First-principles data

Compound & Space group & Case & Theory & Calculated bandgap energy [eV] & measured \\
\hline
InGaB$_{2}$As$_{3}$Sb & Cm & - & DFT (PBEsol) & 0.00 & - \\
InGeSb & P6$_{3}$mc & on the lattice of InSnSb & OFR2 & 0.00 & - \\
fluorite-type LaH2 & Fm-3m & - & HISS & 0.00 & band gap 0 eV (a metal, no gap) \\
TiZr3 & P4/mmm & on the lattice of TiTa3 & N12-SX & 0.00 & unstrained Ti0.25Zr0.75 (alloy, α (hcp), P63/mmc): band gap 0 eV (a metal, no gap) \\
Li$_{2}$ScBS$_{4}$ & I$\bar{4}$ & - & hybrid DFT (HSE06) & 3.47 & - \\
FeHCl6 & C2/m & at 2 GPa & hybrid DFT (HSE06) & 0.43 & - \\
Zr2CTe & P63/mmc & - & hybrid DFT (HSE06) & 0.00 & - \\
Li$_{2}$CrOCl$_{5}$ & Cm & - & SCAN & 1.43 & - \\
Rh$_{2}$CuAl$_{3}$ & P3m1 & - & PBEsol+DMFT & 0.00 & - \\
V$_{3}$SnC$_{2}$ & P6$_{3}$/mmc & - & DFT (r2SCAN) & 0.00 & - \\
Au3Ag2 & C2/m & +2.4% biaxial strain in the (001) plane, other dimensions held & MGGAC & 0.00 & - \\
SrCa2NAs & P4/mmm & on the lattice of SrCa2NSb & hybrid DFT (HSE06) & 1.02 & - \\